First-principles data

Task: estimate the DFT (PBE) result for tetragonal ReCsO4 in I4_1/amd.
Answer: calculated band gap 4.15 eV

Q: What does LAK give for FeSbS2Se2 in P-6m2 (remark: not the ground state)?
A: The calculated band gap is 0.00 eV.

Task: estimate the HSE06@PBE result for CSi3 in R3.
Answer: calculated band gap 0.88 eV

Q: What does HSE06 hybrid DFT give for Cs2ScInF6 (cesium scandium indium fluoride) in Fm-3m?
A: The calculated band gap is 5.17 eV.

Task: estimate the PBE0 result for zinc-blende AlSb.
Answer: calculated band gap 2.34 eV
Experiment gives AlSb (F-43m) a band gap of 1.62 eV (300 K).

Q: What does GFN1-xTB (tight binding) give for SnSi7 (tin silicide) in R3 (at p = 3 GPa)?
A: The calculated band gap is 0.00 eV.

Q: What does DFT (PBE) give for CuAgAs2Te2 in Pmn2_1?
A: The calculated band gap is 0.00 eV.

Task: estimate the r2SCAN meta-GGA result for TaV2MoCN3 in P3m1.
Answer: calculated band gap 0.00 eV

Q: What does DFT (PBEsol) give for PtTe (platinum telluride) in R-3m (-2% (0001) biaxial strain)?
A: The calculated band gap is 0.00 eV.
Experiment gives unstrained PtTe (R-3m) a band gap of 0 eV (a metal, no gap).

Task: estimate the HSE06@PBE result for a nanosheet of SnSSe (+2.25% in-plane uniaxial strain perpendicular to the shortest lattice vector, other dimensions fixed).
Answer: calculated band gap 1.40 eV

Q: What does HSEsol give for PbHgTe2 (lead mercury telluride) in P3m1?
A: The calculated band gap is 0.79 eV.

Task: estimate the SCAN result for GaPb3 in P63/mmc (+2% biaxial strain in the (0001) plane).
Answer: calculated band gap 0.00 eV